GaB2N2As [Cm], V_B⁰ defect (2-fold site), supercell size: 36 atoms, reference: pure elements / PBE (remark: doubtful: it includes the strain energy of another functional's geometry) / defect formation energy 0.54 eV
AlGaP2 [P3m1], V_Al⁰ defect, supercell size: 36 atoms, reference: pure elements / PBE / defect formation energy 4.87 eV
NbTiC2 [R-3m], (10-10) surface, 3.6-Å-thick slab / PBEsol / work function 3.65 eV
double perovskite RuLa2LiO6, (0 1 0) surface, 11.6-Å-thick slab / PET-OMat-S (machine-learned potential) (remark: not the ground state) / surface energy 1.05 J/m2
aluminum (Al), (10-10)-oriented film, thickness ≈ 7 Å / PW91 / density of states within about 0.2 eV of the Fermi level 0.444 states/eV per atom
Ge2MoCrTe6 [R3], free-standing 2D crystal, 2 ML / PBE / calculated band gap 0.00 eV
CaF2-type cobalt disilicide, (1 1 0) surface, 7.5-Å-thick slab / PBEsol / density of states within about 0.2 eV of the Fermi level 0.625 states/eV per atom
copper monoselenide (CuSe) [Pmmn], free-standing 2D crystal, 4 ML / PBE+D3(BJ) / density of states within about 0.2 eV of the Fermi level 0.439 states/eV per atom
SnGe [Iba2] / r2SCAN / density 6.032 g/cm³ / mean distance to the nearest neighbour 2.578 Å / lattice constant a 7.477 Å / lattice constant b 7.508 Å / lattice constant c 7.506 Å / mean distance from Sn to its 4 nearest neighbours 2.731 Å
MoO3 [P4/nmm] / r2SCAN / volume 14.2 Å³/atom; vs lab value: MoO3 (Pnma): volume = 12.68 Å³/atom (293 K, diffraction)
W2TaSi6 [C2/m], (1 0 0) surface, 4.0-Å-thick slab / r2SCAN / mean distance to the nearest neighbour 2.418 Å / distance between the film's outermost nuclei 2.824 Å / shortest distance between two atoms 2.276 Å
ZnMn [Pm-3m] / PBEsol / density of states within about 0.4 eV of the Fermi level 0.582 states/eV per atom / spin polarisation near the Fermi level -41.35 % / largest spin moment on one atom 2.765 μB; vs lab value: Mn0.50Zn0.50 (alloy, β1, CsCl type, Pm-3m): ordered moment = 3.4 μB (for Mn, canted, total Mn moment, neutron diffraction)